double perovskite Ba2NiMoO6 (Fm-3m): calculated and measured properties

Lattice constant a: calculated: DFT-PBE 8.105 Å; DFT-PBEsol 7.985 Å; PBE+U 8.133 Å; hybrid DFT (HSE06) 8.044 Å | experiment: 8.049 Å (diffraction); 8.041 Å (295 K, neutron powder diffraction)
Néel temperature: calculated: r²SCAN+U 37 K | experiment: 64.3 K (for Ni, of the Ni moments, by neutron diffraction, on a powder)
Volume: calculated: DFT (r2SCAN) 13.04 Å³/atom; DFT-PBE 13.28 Å³/atom; r²SCAN+U 13.13 Å³/atom; AM05 12.87 Å³/atom; r²SCAN+rVV10 12.89 Å³/atom; LAK 13.5 Å³/atom; SevenNet-0 (machine-learned potential) 13.66 Å³/atom; DFT-PBEsol 12.73 Å³/atom; hybrid DFT (HSE06) 13 Å³/atom; PBE+U 13.45 Å³/atom; MACE-MPA-0 (machine-learned potential) 13.73 Å³/atom; r²SCAN+U+rVV10 12.98 Å³/atom; PET-OMat-S (machine-learned potential) 13.57 Å³/atom | experiment: 13.03 Å³/atom (diffraction)